PBE run on B2 TiPt in Pm-3m finished: atomic volume = 16.0 Å3/atom [experimental value: volume 16.26 Å³/atom (diffraction)]
LDA run on Cu2InAlO4 in C2/m, +1.6% strain along the [010] axis, no transverse cell relaxation finished: ΔE vs. the undeformed cell = 1.748 meV/atom, σ_uniaxial (tensile > 0) = 3.411 GPa
PBEsol run on Sc2AlN3 in P-3m1 finished: atomic volume = 10.2 Å3/atom
PBEsol run on rock-salt silver chloride in Fm-3m finished: atomic volume = 20.2 Å3/atom [experimental value: volume 21.33 Å³/atom (diffraction)]
SevenNet-l3i5 (machine-learned potential) run on niobium phosphide in I41md finished: E_f = -1.01 eV atom⁻¹
PBE run on EuCaMn4P4 in P2/m, +0.8% biaxial strain in the (001) plane finished: maximum distance from Ca to its first-shell neighbors = 2.922 Å, strain component in the direction normal to (001) = -0.454 %
MACE-MPA-0 (machine-learned potential) run on Ni2Si in Fm-3m finished: B_0 = 156 GPa [experimental value: Ni2Si (Pbnm, Pnma): bulk modulus 147 GPa (third-order Birch-Murnaghan fit to 75 GPa, X-ray diffraction)]
WC run on rock-salt TiN in Fm-3m finished: electronic DOS in a window of about ±0.2 eV centered on the Fermi energy = 0.405 states/eV per atom, mean magnitude of the group velocity on the Fermi surface = 7.274 10⁵ m/s, arithmetic mean of the Voigt and Reuss shear moduli = 198.6 GPa, aggregate Young's modulus Y (VRH) = 487.1 GPa, C11 = 631.6 GPa, C12 = 129.1 GPa [experimental value: shear modulus 192 GPa (cubic), Young's modulus 350 GPa, C11 631 GPa (cubic), C12 171 GPa (cubic)]
LDA run on MgCdSSe in R3m, ε_[11-20] = +2.25%, uniaxial finished: computed E_g = 1.37 eV
MACE-MPA-0 (machine-learned potential) run on Ta2NbCN2 in Pm finished: atomic volume = 11.7 Å3/atom
WC run on cubic barium chloride (remark: doubtful) finished: effective mass of electrons = 0.94 mₑ
r2SCAN run on γ-TiFeH2 in Cmmm, Cmmm symmetry prior to relaxation finished: electronic DOS in a window of about ±0.2 eV centered on the Fermi energy = 0.561 states/eV per atom, spin polarisation near the Fermi level = -15.64 %, largest atomic spin magnetic moment = 2.010 Bohr magnetons
PET-OMat-S (machine-learned potential) run on zinc-blende Sn0.5Ge0.5 (remark: without LO-TO splitting) finished: ω_max(Γ) = 221 cm-1
LDA run on In4PAsSb2 in I-4 finished: E_f = -0.13 eV atom⁻¹
PBE run on Ge3Hf3N8 in P-6, under biaxial strain of -3% in the (0001) plane finished: effective mass of electrons = 0.31 mₑ
MACE-MPA-0 (machine-learned potential) run on CuCr2S2Te2 in Cm, under biaxial strain of -2.25% in the (100) plane finished: ΔE vs. the undeformed cell = 6.708 meV/atom, average in-plane normal stress (+ tensile, − compressive) = -2.330 GPa
PBEsol run on ScRh3Co3P4 in Pm, -2.4% uniaxial strain along [010] finished: maximum distance from Co to its first-shell neighbors = 2.799 Å, mean lateral strain ε_lat = 0.806 %
HSE06@PBE run on ordered CdS0.5Se0.5 in I212121, under biaxial strain of -2% in the (001) plane (remark: doubtful: the k-mesh, or the interpolation on it, may be too coarse) finished: computed direct gap E_g,dir = 1.596 eV
PBE run on MgLa2TiO6 in P21/c, +3% uniaxial strain along [100] finished: ΔE vs. the undeformed cell = 7.291 meV/atom, σ_uniaxial (tensile > 0) = 6.397 GPa
PBE run on rock-salt tin selenide finished: B_0 = 49 GPa [experimental value: SnSe (GeS-type orthorhombic (Phase I), Pnma): bulk modulus 39.8 GPa (powder, 300 K, EOS fit to synchrotron XRD P-V data)]
r2SCAN run on Ca2SrP2O8 in R-3m, ε_[0001] = +1.2%, uniaxial finished: atomic volume = 11.9 Å3/atom
PBEsol run on MnPtSb in P42/mmc finished: magnetization M = 1.45 μB per atom [experimental value: MnPtSb (C1b, F-43m): saturation moment per atom 1.38 μB]
PBEsol run on magnesium oxide, +3% strain along the [111] axis, no transverse cell relaxation finished: static relative permittivity = 11.0 [experimental value: unstrained MgO (Fm-3m): static permittivity 9.64 (295 K, from oscillator fit to reflectance, infrared reflectance)]
MACE-MPA-0 (machine-learned potential) run on PbSc2B2Se7 in R32 finished: atomic volume = 34.6 Å3/atom
PET-OMat-S (machine-learned potential) run on Al3Sb2As in I-4m2 finished: C44 = 40.24 GPa
PBEsol run on PbGeSe4 in Cmmm (remark: doubtful: it includes the strain energy of another functional's geometry) finished: E_f = 0.11 eV atom⁻¹
GW (G0W0 from PBEsol) run on zinc-blende GaN in F-43m finished: computed E_g = 2.62 eV [experimental value: band gap 3.3 eV (zincblende, 0 K, direct)]
PBEsol run on LiMnRhO4 in Imma, ε_[100] = +1%, uniaxial finished: lattice constant a = 5.774 Å, b = 6.066 Å, unit-cell parameter c = 8.143 Å, density = 5.328 g/cc, ⟨d_NN⟩ = 1.929 Å, shortest bond length from Mn to its first coordination sphere = 1.895 Å
LDA run on stishovite (SiO2) in P42/mnm, +6.75% shear strain between [001] and [110] finished: reciprocal of the direction-averaged inverse hole effective mass = 1.231 mₑ, ΔE vs. the undeformed cell = 27.43 meV/atom, shear stress τ = 16.75 GPa
PET-OMat-S (machine-learned potential) run on Ruddlesden-Popper Sr2ZrO4 in I4/mmm, -3% biaxial strain in the (001) plane finished: ΔE vs. the undeformed cell = 23.80 meV/atom, average in-plane normal stress (+ tensile, − compressive) = -8.585 GPa
r2SCAN run on MgCo6Sn6 in P6/mmm finished: electronic DOS in a window of about ±0.4 eV centered on the Fermi energy = 0.807 states/eV per atom
PBEsol run on Li3Hg in Pm-3m finished: density = 5.384 g/cc, ⟨d_NN⟩ = 2.890 Å, lattice constant a = 4.087 Å, mean distance between the lithium site and the 12 closest atoms = 2.890 Å